DFT results

Task: estimate the MACE-MPA-0 (machine-learned potential) result for Cd1 Pt3 (Pm-3m, No. 221) (remark: without LO-TO splitting).
Answer: highest-frequency Γ mode without LO–TO splitting 172 cm^-1

Task: estimate the GGA-PBEsol result for Be1 Hg1 Mg1 S3 (Imm2, No. 44) (-4.5% equibiaxial strain in (001), other strain components zero) (remark: without LO-TO splitting).
Answer: highest-frequency Γ mode without LO–TO splitting 585 cm^-1

Task: estimate the GGA-PBEsol result for Nb2WB6 (R-3m).
Answer: electronic DOS in a window of about ±0.2 eV centered on the Fermi energy 0.408 states/eV per atom, isotropic shear modulus μ (Hill approximation) 192.7 GPa, aggregate Young's modulus Y (VRH) 479.8 GPa, elastic stiffness constant C11 611.9 GPa, elastic stiffness constant C12 141.8 GPa and elastic stiffness constant C13 226.4 GPa

Q: What does PET-MAD-S 1.6+D3(BJ) (machine-learned potential) give for Ba2CN2Br2 (C2/m)?
A: The mean atomic volume is 26 Å^3/atom.

Task: estimate the HSE06 hybrid DFT result for C49 hafnium disilicide.
Answer: lowest optical phonon frequency at Γ (imaginary shown as negative) 110.8 cm^-1

Measurements on unstrained MgTe (F-43m) find a band gap of 3.6 eV.
Q: What does DSH give for NiAs-type magnesium telluride (sheared by +4.5% between the [1-100] and [11-20] axes)?
A: The calculated smallest direct gap is 2.891 eV.

Q: What does PET-OMat-S (machine-learned potential) give for Nb4 Pt1 (Fmmm, No. 69)?
A: The formation enthalpy is -0.2 eV atom⁻¹.

Task: estimate the r2SCAN+D3(BJ) result for Cs1 K1 Na1 Sb1 (P-3m1, No. 164) (remark: doubtful: it includes the strain energy of another functional's geometry).
Answer: formation enthalpy -0.6 eV atom⁻¹

Task: estimate the SevenNet-0 (machine-learned potential) result for Al1 Ga1 In2 Sb4 (Cm, No. 8).
Answer: formation enthalpy -0.1 eV atom⁻¹

Q: What does HSE06 hybrid DFT give for O5 S1 W2 (P4mm, No. 99) ((110) in-plane biaxial strain of +1.5%)?
A: The calculated electronic band gap is 1.7 eV.

Q: What does GGA-PBEsol give for ScNiPdIn (F-43m)?
A: The incompressibility is 135 GPa.

Q: What does GGA-PBEsol give for Cl4 Cs1 Rb2 Tl1 (I4/mmm, No. 139)?
A: The mean electronic dielectric constant ε_∞ is 2.892, the mean long-wavelength refractive index is 1.700 and the n_e − n_o is -0.014.